MgSe2Sn (No. 129) by r2SCAN => median energy of the optical transitions 2.272 eV
CrSe (chromium monoselenide) (No. 119) by PBEsol => density of states within about 0.4 eV of the Fermi level 0.423 states/eV per atom, largest spin moment on one atom 3.410 μB, magnetocrystalline anisotropy (positive for an easy axis) 0.194 meV/atom, magnetocrystalline anisotropy per volume (positive for an easy axis) 1.557 MJ/m³, orbital moment of the most magnetic element -0.006 μB [lab value: CrSe (P63/mmc): ordered moment 2.9 μB (powder, for Cr, in the basal plane, neutron diffraction)]
Ba2BiO6Ta (No. 148), -0.8% [11-20] uniaxial strain by r2SCAN (remark: doubtful: the cells may differ in a second way, such as a distortion that only some of them made, so their differences needn't come from the stated change) => hole mass (harmonic mean over directions) 0.418 m_e
InAl6P2As5 (Imm2) by PET-OMAD-S (machine-learned potential) => bulk modulus 69 GPa
SiH4 (silicon tetrahydride) (No. 217), under biaxial strain of -2.4% in the (111) plane by HSE06+D3 (remark: doubtful) => electron effective mass 0.85 m_e
S5Te3V2W2 (No. 6), under biaxial strain of -1.5% in the (100) plane by rev-vdW-DF2 => volume 20.2 Å³/atom
BaIn4P2 (No. 12) by PET-OMAD-S (machine-learned potential) => lowest optical phonon at the zone centre (negative if imaginary) 41.33 cm⁻¹
Ga4Mn5Zn (No. 123) by SevenNet-0 (machine-learned potential) => formation energy -0.11 eV/atom
MnFe3B4 (Pmm2) by HSE06 (remark: doubtful: it includes the strain energy of another functional's geometry) => formation energy -0.09 eV/atom
W2AlC (P63/mmc) by N12 => volume 13.0 Å³/atom
Nb2Rh3 (No. 139) by RPA@r2SCAN (remark: doubtful: it includes the strain energy of another functional's geometry) => formation energy -0.38 eV/atom
C (carbon) (No. 166), +0.5% [0001] uniaxial strain by GFN1-xTB (tight binding) => energy relative to the unstrained cell 0.021 meV/atom, uniaxial stress, positive in tension 0.134 GPa